DFT results

GeInSbTe₄, freestanding sheet / DFT (LDA) / calculated direct gap E_g,dir 0.682 eV
FeRb₆Sb₃ (P2₁/m) / DFT-PBE / mean atomic volume 41 Å^3/atom
Mo₂WNbSe₈ (Imm2) / PBE+D3(BJ) / lattice constant a 3.318 Å / unit cell dimension b 25.23 Å / c 5.745 Å / mass density 7.598 g/cm3 / average distance from each atom to its closest neighbor 2.538 Å
NiMo₂TiGe₈ (Pm), -2% biaxial strain parallel to (010) / DFT-PBE / distance from titanium to the furthest atom in its first coordination sphere 2.724 Å / lattice strain perpendicular to the (010) planes 1.515 %
SnAuCe (P6₃mc), uniaxial strain ε = +2% along [0001] / PET-OMat-S (machine-learned potential) / mean atomic volume 26 Å^3/atom [expt.: unstrained SnAuCe (P63mc): volume 24.89 Å³/atom (diffraction)]
IrPd2Au3 (C2/m), -1.6% biaxial strain in the (100) plane / PET-OMAD-S (machine-learned potential) / E_strain 6.152 meV/atom / average in-plane stress (tensile positive) -3.864 GPa
ordered SrHf₀.₅Zr₀.₅O₃ (Pmm2), constrained to the Sr₂HfTiO₆ lattice / DFT-r2SCAN / average distance from each atom to its closest neighbor 2.146 Å / Zr-site bond length averaged over the 6 nearest neighbours 2.017 Å
AlB3N2As2 (Pmm2), at 4 GPa / rev-vdW-DF2 / lattice constant a 3.161 Å / unit cell dimension b 5.847 Å / c 5.469 Å / mass density 3.897 g/cm3 / average distance from each atom to its closest neighbor 1.624 Å / shortest center-to-vertex distance in the B coordination polyhedron 1.372 Å
AlRhCu (P3m1) / MACE-MPA-0 (machine-learned potential) / single-crystal elastic constant C44 53.25 GPa / Poisson's ratio (Hill) 0.323 / isotropic aggregate V_P 5.178 km s⁻¹ / v_t (polycrystal) 2.649 km s⁻¹ / θ_D from the mean sound velocity 369.7 K
CuMgS2 (P-6m2) / PBE+D3(BJ) / ΔE_f -0.6 eV/atom
CsLaS2 (R-3m), +1% biaxial strain in the (0001) plane / DFT-PBE / E_strain 1.272 meV/atom / average in-plane stress (tensile positive) 0.751 GPa
GaScO₃ (R3c), constrained to the InGaO₃ lattice / DFT-PBEsol / calculated band gap 3.5 eV